Simulation summary

HfSSe [P3m1]
functional: optB88-vdW
calculated lowest direct band-gap energy E_dir: 1.673 eV

ordered Hf0.25Zr0.75O2 [P-4m2], uniaxial strain ∥ [001]: -2%
functional: PET-MAD-S 1.6 (machine-learned potential)
strain energy: 4.275 meV atom⁻¹
stress along the uniaxial loading direction (positive for tension): -6.268 GPa

AlB5N6 [P3m1]
functional: RPBE+D3
near-Fermi-level density of states (DOS, window half-width ≈ 0.4 eV): 0.118 states/eV per atom

3R beta-In2Se3
functional: LDA
average volume per atom: 23.9 Å^3/atom
measured: volume 27.85 Å³/atom (diffraction)

tetragonal WO3 [P4/nmm]
functional: HSE06
calculated lowest direct band-gap energy E_dir: 1.702 eV
measured: WO3 (P21/c): smallest direct gap 3.5 eV (direct optical gap, photoelectrochemical)

ordered W0.375Mo0.625 [Cmm2], uniaxial strain ∥ [100]: +3.6%
functional: EAM (force field)
strain energy: 22.35 meV atom⁻¹
stress along the uniaxial loading direction (positive for tension): 12.12 GPa

paraelectric CsH2PO4, uniaxial strain ∥ [001]: -4.5%
functional: PBEsol
calculated band-gap energy: 5.35 eV

Zr2TaN3 [P-3m1]
functional: PET-OMat-S (machine-learned potential)
formation energy per atom: -1.53 eV atom⁻¹

Ag2AlBZrO6 [R3m]
functional: PBE
a-axis length: 5.564 Å
c: 16.55 Å
mass density: 4.947 g/cm3
mean NN distance: 1.795 Å

ordered Ba0.5Sr0.5ZrO3 [Amm2]
functional: PBEsol
electron band mass: 0.51 m₀

YLuO3 [P3m1]
functional: SCAN
remark: doubtful
electron band mass: 0.50 m₀

rhombohedral LaAlO3
functional: PBEsol
remark: without LO-TO splitting
highest optical phonon frequency at Γ: 755 cm⁻¹

Ta3VS10 [Pmm2]
functional: PBE
longest Ta bond length in the first coordination shell: 2.672 Å

AlH3 [R-3c], uniaxial strain ∥ [0001]: +2%
functional: r²SCAN
average volume per atom: 8.3 Å^3/atom
measured: unstrained AlH3 (Pnnm): volume 9.52 Å³/atom (293 K, diffraction)

TiSiO4 [P21], on the lattice of GeSiO4
functional: r²SCAN
hole effective mass (harmonic mean over directions): 2.463 m₀

ZrSiC2 [P6_3mc], uniaxial strain ∥ [0001]: -2.25%
functional: MACE-MPA-0 (machine-learned potential)
average volume per atom: 13.2 Å^3/atom